Formula	Symmetry	System	Theory	Remark	Result	experiment
orthorhombic WIrNiSi3 (tungsten iridium nickel silicide)	Pmm2, #25	-	PBEsol+DMFT	-	largest lasting moment of a d shell in the paramagnet 0.039 μB; largest instantaneous moment of a d shell 1.030 μB; mass enhancement of the quasiparticles 1.039	-
rhombohedral nickel oxide (NiO)	R-3m, #166	-3% axial strain along [1-100] at fixed cross-section	PBEsol+SOC	-	net magnetic moment 0.00 μB per atom	-
orthorhombic Sn3ZnO4 (tin zinc oxide)	Amm2, #38	biaxial ε_∥ = -1%, (001) plane	rVV10	-	lowest optical phonon at the zone centre (negative if imaginary) 67.61 cm⁻¹	-
orthorhombic V-Co compound VCo2	Immm, #71	lattice parameters set to WCo2 values	GGA-PBEsol	-	lowest optical phonon at the zone centre (negative if imaginary) 145.7 cm⁻¹	-
monoclinic NaRbBi2O4 (sodium rubidium bismuth oxide)	C2, #5	-	SevenNet-0 (machine-learned potential)	without LO-TO splitting	highest zone-center phonon frequency 539 cm⁻¹	-
monoclinic MgHfF6 (magnesium hafnium fluoride)	C2/m, #12	-	SevenNet-0 (machine-learned potential)	doubtful	lowest optical phonon at the zone centre (negative if imaginary) 40.59 cm⁻¹	-
rhombohedral Ge6SiC	R3m, #160	-1% uniaxial strain parallel to [0001]	LDA	-	computed band gap 0.00 eV	-
cubic Rh-Cu-Al compound RhCuAl2	Fm-3m, #225	-	PET-OMat-S (machine-learned potential)	-	bulk modulus 152 GPa	-
montroydite (HgO)	Pnma	+2.25% shear strain between [100] and [001]	rVV10	-	lowest optical phonon at the zone centre (negative if imaginary) 36.19 cm⁻¹	-
VPd	P4/mmm	-	HSE12s	-	density of states within about 0.2 eV of the Fermi level 0.672 states/eV per atom; mean Fermi velocity 5.312 10⁵ m/s	-
cubic boron arsenide	-	at 6 gigapascals	r²SCAN	-	mean electronic relative permittivity 9.183; long-wavelength refractive index (mean over directions) 3.030; birefringence (extraordinary less ordinary index) 0.000	BAs (zincblende, F-43m) at ambient pressure: refractive index = 3.04 (at 908 nm)
tetragonal Mn-Fe-Al compound Mn2FeAl3	P4/mmm, #123	-	r²SCAN	-	net magnetic moment 1.00 μB per atom	-
monoclinic Ag2HgSnSe3S	Cm, #8	-	PBEsol+D3	doubtful: it includes the strain energy of another functional's geometry	energy of mixing from Ag2HgSnS4 and Ag2HgSnSe4 in the I-42m structure -0.057 meV/atom	-
hexagonal Ta-Ni compound TaNi5	P-62m, #189	-4.5% uniaxial strain parallel to [0001]	MACE-MPA-0 (machine-learned potential)	-	volume 11.7 Å³ per atom	-
cubic KRbNaInF6	F-43m, #216	-	PBEsol+D3	doubtful	hole mass (harmonic mean over directions) 3.175 m_e	-
WRu3	Pmmn	-	LDA	doubtful: it includes the strain energy of another functional's geometry	energy relative to the P63/mmc structure 15.82 meV/atom	-
Zr3W	Immm	-	GGA-PBEsol	-	density of states within about 0.2 eV of the Fermi level 1.167 states/eV per atom; mean Fermi velocity 3.683 10⁵ m/s; Drude plasma energy (mean over directions) 5.185 eV; resistivity times mean free path, ρλ (mean over directions) 8.328 10⁻¹⁶ Ω m²	-
cubic La-Co-Sn compound La3CoSn	Pm-3m, #221	-	HISS+SOC	-	Poisson's ratio (Hill average) 0.281; longitudinal speed of sound in a polycrystal 3.665 km/s; transverse speed of sound in a polycrystal 2.021 km/s; elastic Debye temperature 217.2 K	-
trigonal Ru-Co-Ag compound RuCo2Ag	P3m1, #156	-	r²SCAN	-	formation energy 0.32 eV per atom	-
rhombohedral SrGaB2S6	R-3, #148	-	SevenNet-0 (machine-learned potential)	-	shear modulus (Hill average) 10.01 GPa; Young's modulus (Hill average) 27.99 GPa; elastic constant C11 69.51 GPa; elastic constant C12 48.43 GPa; elastic constant C13 33.33 GPa; elastic constant C33 54.26 GPa	-
orthorhombic tin carbide (SnC)	Imm2, #44	lattice parameters set to GeC values	HSE	-	computed band gap 0.00 eV	-
BaCaGa	P4/nmm	-	GGA-PBEsol	-	volume 33.9 Å³ per atom	-
rhombohedral Zr2SbS	R3m, #160	-	MACE-MPA-0 (machine-learned potential)	-	lowest optical phonon at the zone centre (negative if imaginary) 116.9 cm⁻¹	-
tetragonal germanium dioxide	-	-2% uniaxial strain parallel to [110]	r²SCAN	-	lowest optical phonon at the zone centre (negative if imaginary) 161.3 cm⁻¹; mean electronic relative permittivity 3.982; long-wavelength refractive index (mean over directions) 1.996	unstrained GeO2 (P42/mnm): electronic permittivity = 4.4 (along c); unstrained GeO2 (crystalline, 6-coordinated Ge, P42/mnm): refractive index = 2.016 (at 589 nm, mean over crystal directions if anisotropic)